Task: estimate the r2SCAN+rVV10 result for the (0001) facet of trigonal SrCaN (space group P3m1).
Answer: surface energy σ 0.50 J m-2

Q: What does a learned potential, on slabs that it relaxed and DFT didn't give for Ca2NdAg2 (space group P4/mbm) (face: (0 0 1))?
A: The weighted surface energy ⟨γ⟩ from the Wulff construction (slabs optimised with an ML potential, not with DFT) is 0.87 J m-2, the Wulff area fraction of the main facet family from slabs relaxed with a machine-learning potential but not with DFT is 22 %, the Wulff shape flatness (MLIP-relaxed slabs, no DFT relaxation) is 1, the elongation of the Wulff polyhedron based on surface slabs relaxed by a machine-learned force field instead of DFT is 1.01, the Wulff particle sphericity Ψ (surface slabs relaxed by a machine-learning force field, not DFT) is 0.98 and the proportion of the equilibrium habit covered by {001} faces, based on MLP-relaxed slabs without DFT re-relaxation is 8 %.

Q: What does hybrid DFT (HSE06) give for tetragonal CaNd₂Al₂O₇ (space group I4/mmm) (remark: 4f moments left out)?
A: The magnetization M is 0.00 μB/atom.

Task: estimate the hybrid DFT (HSE06) result for orthorhombic Ca₂VO₄ (space group Pbam).
Answer: heat of formation -2.91 eV/atom

Q: What does DFT (r2SCAN) give for tetragonal TaRh₆In₅ (space group P4/mmm)?
A: The bulk modulus B is 179 GPa.

Task: estimate the r2SCAN (on a learned potential's structures, which DFT didn't relax again where its forces were small, with any size correction from that potential's own relaxations) result for monoclinic InRuO₄ (space group P2₁/c) (remark: here with no correction for the supercell's size).
Answer: E_m (O vacancy, 3D) 1.74 eV

Task: estimate the DFT (r2SCAN) result for the (011̄2) facet of rhombohedral VMnCo₃Si (space group R3m).
Answer: surface energy σ 2.35 J m-2

When TaIrSn (F-43m) is measured, the smallest direct gap is 2.4 eV (powder, diffuse reflectance).
Q: What does hybrid DFT (HSE06) give for half-Heusler TaIrSn?
A: The calculated smallest direct gap is 2.33 eV.

Task: estimate the r2SCAN+U result for Mg3CoV4P16O48 (space group P2).
Answer: volume per atom 12.1 Å3/atom

Task: estimate the DD-RSH-CAM, as a correction to r2SCAN+rVV10 result for the (100) facet of cubic TlMgF₃ (space group Pm3̄m).
Answer: E_vac − E_VBM (DD-RSH-CAM) 7.19 eV and electron affinity χ calculated with DD-RSH-CAM 0.60 eV

Task: estimate the DFT (PBEsol) result for the (101) facet of orthorhombic Mg₂Zr₃N₅ (space group Immm).
Answer: surface energy σ 1.71 J m-2

Task: estimate the DFT (r2SCAN) result for triclinic GeB₄O₇ (space group P1̄).
Answer: volume per atom 13.3 Å3/atom